C6H16O4SSn (P-1): theory against experiment

Volume
- calculated, r²SCAN+rVV10: 9.28 Å³/atom
- measured: 9.75 Å³/atom (150 K, diffraction)